First-principles data

| crystal | space group | functional | result | expt. |
|---|---|---|---|---|
| Ba₃As₄P | Pnma, orthorhombic | r2SCAN+rVV10 | avg. Bader vol. (Ba) 28.6 Å³; avg. Bader vol. (As) 33.5 Å³; avg. Bader vol. (P) 20.6 Å³ | - |
| C₆H₁₀N₃O₆PZn | P1̄, triclinic | r2SCAN+rVV10 | electron effective mass along an axis tilted 13 degrees from [101] 4.8 m₀; electron effective mass along an axis tilted 6 degrees from [11̄0] 9.8 m₀; electron effective mass along an axis tilted 31 degrees from [111̄] 27 m₀ | - |
| NaBaBi | P-62m | r2SCAN+rVV10 | ΔE(VB1–VB2) 0.16 eV | - |
| SrIn₂O₄ (strontium indate) | Fd3̄m, cubic | HSE06 | calculated energy band gap 3.3 eV | SrIn2O4 (orthorhombic, Pnma): band gap 3.8 eV (powder, UV-vis diffuse reflectance) |
| Ta₅Cr₄Ru | P4/mmm, tetragonal | r2SCAN | avg. Bader vol. (Ta) 15.6 Å³; avg. Bader vol. (Cr) 13.3 Å³; avg. Bader vol. (Ru) 18.3 Å³ | - |
| Li3CeU2S6 | C2/m | r2SCAN | E_form -1.8 eV atom⁻¹ | - |
| LaAsSe₃ | Pnma, orthorhombic | r2SCAN | E_form -1.2 eV atom⁻¹ | - |
| Ba₂In₂Bi₂P | C2/m, monoclinic | r2SCAN+rVV10 | average interband ε₂ between 800 and 2500 nm 16 | - |
| ordered K₀.₂₅Na₀.₇₅F | Cmmm, orthorhombic | r2SCAN | avg. Bader vol. (K) 17.1 Å³; avg. Bader vol. (Na) 8.4 Å³; avg. Bader vol. (F) 17.1 Å³ | - |
| Ra₂MnSi₂O₇ | P4̄2₁m, tetragonal | r2SCAN+U | E above hull 0.0 meV/atom; ρ_calc 5.69 g/cm³; E_form (SOC) -3.070 eV atom⁻¹ | - |
| Y₃CBi | Pm3̄m, cubic | r2SCAN | intensity reflection coefficient at 450 nm 32 %; intensity reflection coefficient at 550 nm 28 %; intensity reflection coefficient at 633 nm 39 %; intensity reflection coefficient at 650 nm 43 % | - |
| LaZr₃ | P4/mmm, tetragonal | r2SCAN | volume 26 Å³/atom | - |
| ScPd₂Si₃ | C2/m, monoclinic | r2SCAN | mean net atomic charge of Sc from Bader analysis 1.64 e; mean net atomic charge of Pd from Bader analysis -1.20 e; mean net atomic charge of Si from Bader analysis 0.25 e | - |
| orthorhombic barium disilicide | Pnma, orthorhombic | r2SCAN with spin–orbit coupling | spin splitting of the valence band 0.00 meV; k-linear spin-splitting coefficient of the valence band 0.00 eV Å; spin-orbit-induced spin splitting in the conduction band 0.00 meV; SOC-induced spin-splitting parameter α (conduction band) 0.00 eV Å | - |
| Bi₄GeSe₇ | P3̄m1, trigonal | HSE06 with spin–orbit coupling | me* (lightest direction) 0.12 m₀; largest eigenvalue of the electron effective-mass tensor 0.61 m₀; me* (DOS) 0.16 m₀; CB effective density of states at 300 K 1.6e+18 cm^-3; mh 0.26 m₀; hole effective mass along the lightest direction 0.20 m₀ | - |
| (NH₄)₂Cd₃(SO₄)₃(OH)₂·2H₂O | Cmc2₁, orthorhombic | r2SCAN+rVV10 | volume 10 Å³/atom | volume 9.87 Å³/atom (296 K, diffraction) |
| Ba₂InGaO₅ | Imma, orthorhombic | HSE06 | calculated smallest direct band-gap energy Eg,dir 2.91 eV; calculated electronic band gap Eg with SOC included 2.91 eV | - |
| Cs₂LiTlBr₆ | Fm3̄m, cubic | r2SCAN+rVV10 | bromine 4p band centre (filled states only, valence band top at zero) -1.13 eV | - |
| CaY2Zr3N6 | C2/m | r2SCAN | (ρλ)_max (worst transport axis) 17.4 ×10⁻¹⁶ Ω m² | - |
| BaCu₂Te₂ | Fddd, orthorhombic | r2SCAN+rVV10 | volume 27 Å³/atom | - |
| Sr₂GeO₄ (strontium orthogermanate) | Ama2, orthorhombic | r2SCAN | E_form -2.7 eV atom⁻¹ | - |
| Ni₂IrPt | P4/mmm, tetragonal | r2SCAN | unscreened Drude plasma frequency ħω_p 4.27 eV; lowest unscreened intraband plasma energy over electric-field directions 2.73 eV; lowest plasmon energy 23.13 eV; plasmonic quality factor −ε1/ε2 at 633 nm 0.83; solar absorptance at zero transmittance 23 %; luminous transmittance of a 10 nm thick film 14 % | - |
| CrFeIr | P6̄m2, hexagonal | r2SCAN | ε2 at 0.5 eV excluding the intraband (Drude) term 40; ε2 at 0.75 eV excluding the intraband (Drude) term 35; ε2 at 1 eV excluding the intraband (Drude) term 36; ε2 at 1.25 eV excluding the intraband (Drude) term 35; ε2 at 1.5 eV excluding the intraband (Drude) term 35; ε2 at 2 eV excluding the intraband (Drude) term 35 | - |
| Na₂ZnSiO₄ (sodium zinc orthosilicate) | Pc, monoclinic | HSE06 | calculated energy band gap 5.1 eV | - |
| CrCo₂Ni₆ | Fmmm, orthorhombic | r2SCAN | chromium 3d occupation number per atom 5.1; centre of gravity of the occupied Cr 3d states with respect to the Fermi energy -2.80 eV; cobalt 3d occupation number per atom 7.7; centre of gravity of the occupied Co 3d states with respect to the Fermi energy -3.01 eV; nickel 3d occupation number per atom 8.8; centre of gravity of the occupied Ni 3d states with respect to the Fermi energy -2.33 eV | - |
| La6CuGa5 | Cmmm | r2SCAN | hyperbolic bandwidth 0.00 eV; average interband ε₂ between 800 and 2500 nm 37 | - |
| Ca₂TaVO₆ | P1̄, triclinic | r2SCAN+U | elastic stiffness C44 106 GPa; elastic stiffness C55 92.4 GPa; elastic stiffness C66 106 GPa; elastic stiffness C14 -1.7 GPa; elastic stiffness C15 -0.5 GPa; elastic stiffness C16 4.3 GPa | - |
| C₆H₁₈N₂O₆P₂ | P2₁/c, monoclinic | HSE06 | calculated energy band gap 7.5 eV | - |
| NpFe4Al8 | I4/mmm | r2SCAN | real part of the dielectric function at 633 nm 2.5; imaginary dielectric function ε2(633 nm) 24 | - |
| MnCr3O8 | Cmc21 | r2SCAN+U | NN Cr–O separation 1.81 Å; NN Mn–O separation 1.86 Å | - |
| Sr₂PuHfO₆ | C2/m, monoclinic | r2SCAN | Pu spin moment magnitude (with SOC) 3.37 Bohr magnetons; total spin moment (SOC included) 3.84 μB per formula unit | - |
| MgTi₄GaN₂ | P6̄m2, hexagonal | r2SCAN | avg. Bader vol. (Mg) 8.0 Å³; avg. Bader vol. (Ti) 14.1 Å³; avg. Bader vol. (Ga) 21.0 Å³; avg. Bader vol. (N) 11.6 Å³ | - |